Simulation summary

r2SCAN meta-GGA predicts that GeSi₅ (Cm) (+1.2% equibiaxial strain in (001)) has a distance from Ge to its farthest first-shell neighbor of 2.433 Å and a strain along the (001) plane normal of -0.570 %.
optB88-vdW gives tungstenite (tungsten disulfide) (P6₃/mmc) (remark: without LO-TO splitting) a highest optical phonon frequency at Γ of 425 cm⁻¹. As measured, WS2 (P63/mmc) has a highest zone-centre phonon of 438.3 cm⁻¹ (powder, 300 K, infrared reflectance).
revPBE predicts that InSb (Pa-3) has a mean density of states in a window of roughly ±0.4 eV centred on EF of 0.195 states/eV per atom.
r2SCAN meta-GGA gives W₄Ta₃ (R3) (shear strain of +4.5% between the [1-100] and [11-20] directions) a mean density of states in a window of roughly ±0.2 eV centred on EF of 0.633 states/eV per atom.
vdW-DF-cx gives BN (boron nitride) (Fmm2) (+2% uniaxial deformation along [010]) (remark: without LO-TO splitting) a highest optical phonon frequency at Γ of 1388 cm⁻¹. Measurements on unstrained BN (hexagonal, AA' stacking, P63/mmc) find a highest zone-centre phonon of 1366 cm⁻¹ (Raman spectroscopy).
PET-OMat-S (machine-learned potential) gives ordered In₀.₇₅Ga₀.₂₅N (Pm) (-0.8% uniaxial deformation along [010]) an E_strain of 0.484 meV/atom and a uniaxial tensile stress (negative in compression) of -1.340 GPa.
DFT (PBE) gives Cu2Al2Se3Te (C2) (+1.6% uniaxial strain along [100]) a hole eff. mass (directional harmonic avg.) of 0.297 m₀, an E_strain of 1.150 meV/atom and a uniaxial tensile stress (negative in compression) of 1.003 GPa.
HSE06 hybrid DFT predicts that MoMnN₂ (P6₃/mmc) has a largest atomic spin magnetic moment of 2.891 μB.